DFT results

At the SevenNet-0 (machine-learned potential) level, Nb2Ru7Co3 [Pm] shows a volume of 13.9 Å³/atom.

According to HSE06+D3, C2N2Te2 [P212121, #19] (P = 2 GPa) has a volume of 21.6 Å³/atom.

Experimentally, InP (P63mc) has a band gap of 1.42 eV (nanostructure, 300 K, photoluminescence). At the RS-DDH level, wurtzite InP ((10-10) biaxial strain, ε = -2.4%) shows a calculated band gap of 1.35 eV.

According to HSEsol, Cs2LuScTe4 [R-3m, #166] has a volume of 35.8 Å³/atom.

According to DFT (r2SCAN), Lu2O3 [Cmcm, #63] has a median energy of the optical transitions of 9.450 eV.

At the rev-vdW-DF2 level, Mo4S3 [R-3m, #166] shows a lowest optical phonon at the zone centre (negative if imaginary) of -55.15 cm⁻¹.

According to HSE06+D3, ordered GaTe0.5S0.5 [R3m, #160] (under uniaxial strain of -3% in the [1-100] direction) (remark: doubtful) has a hole mass (harmonic mean over directions) of 0.259 m_e.

According to DFT (r2SCAN), Sc8AsPBi6 [Immm] (-1% biaxial strain in the (100) plane) has a volume of 24.9 Å³/atom.

At the HSEsol level, Nb3AlN [Cmcm, #63] shows a volume of 14.2 Å³/atom.

At the BEEF-vdW level, W5MoN6 [P3m1] (+2% biaxial strain in the (0001) plane, other dimensions held) shows a calculated band gap of 0.00 eV.

At the DD-r²SCANH level, HgN4H8Cl2 [C2/m, #12] (in the ZnN4H8Cl2 lattice) shows a calculated smallest direct gap of 5.825 eV and a median energy of the optical transitions of 12.85 eV.

At the r²SCAN+D3(BJ) level, Mo2NbVSe8 [Pmm2, #25] shows a lattice constant a of 3.345 Å, a lattice constant b of 12.79 Å, a lattice constant c of 5.824 Å, a density of 6.449 g/cm³ and a mean distance to the nearest neighbour of 2.521 Å.

According to DFT (PBEsol), TiAgGa [P63/mmc, #194] has an energy of formation of -0.22 eV/atom.

At the MACE-MPA-0 (machine-learned potential) level, Al2Se3 [I41md, #109] shows an elastic constant C44 of 13.32 GPa, a Poisson's ratio (Hill average) of 0.299, a longitudinal speed of sound in a polycrystal of 3.498 km/s, a transverse speed of sound in a polycrystal of 1.871 km/s and an elastic Debye temperature of 203.9 K.

According to rev-vdW-DF2, HfTa2S2Se4 [P3m1, #156] ((0001) biaxial strain, ε = +1.5%) has a density of states within about 0.2 eV of the Fermi level of 0.643 states/eV per atom, an energy relative to the unstrained cell of 5.947 meV/atom and a mean in-plane stress, positive in tension of 2.867 GPa.

At the MN12-SX level, Be2Zn3S5 [R3m, #160] (in the Be2Zn3Se5 lattice) shows a calculated smallest direct gap of 3.090 eV.